DFT results

Within GW (G₀W₀@PBE), zinc-blende aluminum arsenide [F-43m] is found to have a calculated direct gap E_g,dir of 2.733 eV. Experiment gives it a smallest direct gap of 3.1 eV (0 K, at zone centre).

TaMo [Pm-3m] was studied in DFT (PBE), where its volume equals 16.9 Å³/atom.

hexagonal NbHfN2 [P-6m2] was studied in DFT (PBEsol), where its lowest optical phonon frequency at Γ (imaginary shown as negative) equals 141.3 cm^-1, its phonon-limited basal-plane resistivity at room temperature equals 32.91 uOhm cm, its phonon contribution to the c-axis resistivity at room temperature equals 15.49 uOhm cm, its electron-phonon coupling strength λ equals 0.442 and its 300 K electron mean free path equals 6.093 nm.

face-centered cubic palladium (-1.2% axial strain in the [001] direction) was studied in GFN1-xTB (tight binding), where its volume equals 15.8 Å³/atom. As measured, unstrained Pd (Fm-3m) has a volume of 14.71 Å³/atom (diffraction).

Within DFT (r2SCAN), bcc molybdenum (strained +1.5% in shear between [001] and [110]) is found to have an electron-phonon resistivity at 300 K of 5.4 uOhm cm. In experiments on unstrained Mo (Im-3m), the resistivity is 5.34 μΩ cm (polycrystal, 293 K, handbook value).

hexagonal ordered Si0.5Sn0.5 [P-6m2] (-0.8% biaxial strain parallel to (0001)) was studied in PBE+D3(BJ), where its volume equals 26.9 Å³/atom.

SiGe [Pmma] was studied in DFT (LDA), where its calculated bandgap energy equals 0.23 eV. When Si0.5Ge0.5 (alloy, amorphous) is measured, the optical gap is 1.45 eV (film, hydrogenated a-Si,Ge:H, about 50 at.% Ge, glow discharge, Tauc plot).

zinc-blende gallium arsenide [F-43m] was studied in r²SCAN+D4, where its volume equals 22.5 Å³/atom. Experiment gives GaAs (F-43m) a volume of 22.59 Å³/atom (diffraction).

Within DFT (PBE), zinc-blende ZnS [F-43m] (+1.5% axial strain in the [111] direction) is found to have a volume of 20.4 Å³/atom. In experiments on unstrained ZnS (F-43m), the volume is 20.51 Å³/atom (diffraction).

L10 ZnPt [P4/mmm] (under 7.5 GPa pressure) was studied in PET-OMAD-S (machine-learned potential), where its elastic stiffness constant C44 equals 97.98 GPa, its ν_H equals 0.344, its aggregate compressional wave velocity V_P equals 4.533 km/s, its speed of sound (shear waves, polycrystal) equals 2.213 km/s and its Debye temperature from elastic constants equals 311.3 K.

AlB2-type HfB2 [P6/mmm] (at 10 GPa) was studied in DFT (PBEsol) (remark: doubtful), where its electron-phonon resistivity at 300 K equals 4.1 uOhm cm. In experiments on HfB2 (P6/mmm) at ambient pressure, the resistivity is 10 μΩ cm.

Within revTPSS, zinc-blende gallium phosphide is found to have a hole conductivity effective mass (directional harmonic mean) of 0.215 m₀. In experiments on it, the hole mass is 0.67 m_e (300 K).

B3 beryllium telluride (+0.5% axial strain in the [111] direction) was studied in GW (G₀W₀@PBEsol), where its calculated bandgap energy equals 2.68 eV. As measured, unstrained BeTe (F-43m) has a band gap of 2.8 eV (indirect).

tetragonal Ru3NbAl2 [P4/mmm] was studied in DFT (PBEsol), where its elastic stiffness constant C33 equals 392.2 GPa, its elastic stiffness constant C44 equals 99.38 GPa, its orientationally averaged unscreened plasma frequency equals 4.888 eV, its ω_p (basal plane) equals 4.976 eV, its Drude plasma frequency for light polarized along c equals 4.705 eV and its product of resistivity and electron mean free path, averaged over directions equals 13.19 10⁻¹⁶ Ω m².

YAgSn [P63mc] was studied in DFT (r2SCAN), where its volume equals 23.8 Å³/atom.

Within DFT (PBEsol), Y2C [R-3m] (at 1.5 GPa) is found to have a density of states N(E) averaged over approximately E_F ± 0.2 eV of 0.927 states/eV per atom, a mean Fermi speed of 2.304 10⁵ m/s, an orientationally averaged unscreened plasma frequency of 2.711 eV, an ω_p (basal plane) of 3.020 eV, a Drude plasma frequency for light polarized along c of 1.952 eV and a product of resistivity and electron mean free path, averaged over directions of 16.50 10⁻¹⁶ Ω m².